Q: What does r2SCAN+U+rVV10 give for monoclinic Pb2NiCl6 in P21/c, monoclinic?
A: The volume is 24 Å³ per atom.

Task: estimate the r2SCAN+U result for Tl2PbNiO6 in C2.
Answer: volume 13 Å³ per atom

Task: estimate the r2SCAN+rVV10 result for monoclinic Rb2AcSbTe4 in P2/m, monoclinic.
Answer: volume 40 Å³ per atom

Task: estimate the DFT (r2SCAN) result for orthorhombic Ba3Ag9Au2 in Immm, orthorhombic.
Answer: volume 24 Å³ per atom

Q: What does r2SCAN+U+rVV10 give for monoclinic CsFe2AuBr8 in C2/m, monoclinic?
A: The volume is 34 Å³ per atom.

Q: What does r2SCAN+rVV10 give for orthorhombic KCuThSe2S in Cmcm, orthorhombic?
A: The volume is 26 Å³ per atom.

Task: estimate the DFT (r2SCAN) result for tetragonal K2LiReO4 in I-4, tetragonal.
Answer: volume 16 Å³ per atom

Task: estimate the r2SCAN+rVV10 result for rhombohedral YHBr2 in R3m, rhombohedral.
Answer: volume 22 Å³ per atom

Task: estimate the DFT (r2SCAN) result for triclinic Mg2(Se2O5)(SeO3) in P-1, triclinic.
Answer: volume 13 Å³ per atom

Q: What does DFT (r2SCAN) give for rhombohedral Na4Cr3VSe8 in R-3m, rhombohedral?
A: The volume is 21 Å³ per atom.

Task: estimate the r2SCAN+rVV10 result for orthorhombic Cs2PdPt2S4 in Fmmm, orthorhombic.
Answer: volume 26 Å³ per atom

Task: estimate the r2SCAN+rVV10 result for monoclinic PbSe6Br2 in C2/m, monoclinic.
Answer: volume 31 Å³ per atom

Task: estimate the DFT (r2SCAN) result for orthorhombic SrPd3Sb in Imma, orthorhombic.
Answer: volume 23 Å³ per atom

Task: estimate the r2SCAN+rVV10 result for orthorhombic Y7PdSe5 in Cmcm, orthorhombic.
Answer: volume 25 Å³ per atom

Q: What does DFT (r2SCAN) give for monoclinic Ba2RhF8 in C2/m, monoclinic?
A: The volume is 18 Å³ per atom.

Q: What does DFT (r2SCAN) give for tetragonal La3Ti2O4N3 in I-4m2, tetragonal?
A: The volume is 13 Å³ per atom.

Q: What does r2SCAN+rVV10 give for tetragonal ordered RbI0.8Br0.2 in I4/mmm, tetragonal?
A: The volume is 47 Å³ per atom.

Task: estimate the DFT (r2SCAN) result for tetragonal ordered In0.6Ga0.4 in P4/mbm, tetragonal.
Answer: volume 23 Å³ per atom

Q: What does r2SCAN+rVV10 give for monoclinic Ta2PtSe4S2 in C2/m, monoclinic?
A: The volume is 21 Å³ per atom.

Task: estimate the DFT (r2SCAN) result for hexagonal Ti3Zn4 in P63/m, hexagonal.
Answer: volume 15 Å³ per atom

Q: What does DFT (r2SCAN) give for tetragonal NiRhGa2 in P4/mmm, tetragonal?
A: The volume is 13 Å³ per atom.

Q: What does r2SCAN+rVV10 give for hexagonal Cs6HgS4 in P63mc, hexagonal?
A: The volume is 38 Å³ per atom.

Task: estimate the DFT (r2SCAN) result for Ag3Mg(AsO4)2 in P1.
Answer: volume 15 Å³ per atom

Task: estimate the r2SCAN+rVV10 result for monoclinic K3NaU2Te6 in C2/m, monoclinic.
Answer: volume 36 Å³ per atom

Task: estimate the r2SCAN+rVV10 result for monoclinic Rb3YTh2Te6 in C2/m, monoclinic.
Answer: volume 37 Å³ per atom

Q: What does DFT (r2SCAN) give for orthorhombic La2Ag3Sn6 in Cmcm, orthorhombic?
A: The volume is 26 Å³ per atom.

Q: What does DFT (r2SCAN) give for monoclinic V6RuRh5 in P2/m, monoclinic?
A: The volume is 13 Å³ per atom.

Task: estimate the DFT (r2SCAN) result for hexagonal Cs2ZrGe3O9 in P63/m, hexagonal.
Answer: volume 17 Å³ per atom

Task: estimate the r2SCAN+U+rVV10 result for monoclinic CdMn2SnCl8 in P2/m, monoclinic.
Answer: volume 25 Å³ per atom

Task: estimate the DFT (r2SCAN) result for hexagonal Sc5Sn3 in P63/mcm, hexagonal.
Answer: volume 23 Å³ per atom
In experiments on it, the volume is 22.85 Å³/atom (diffraction).

Q: What does r2SCAN+rVV10 give for triclinic C12H12N2O2S in P-1, triclinic?
A: The volume is 9 Å³ per atom.

Q: What does DFT (r2SCAN) give for rhombohedral Mg4IrAg2 in R-3m, rhombohedral?
A: The volume is 19 Å³ per atom.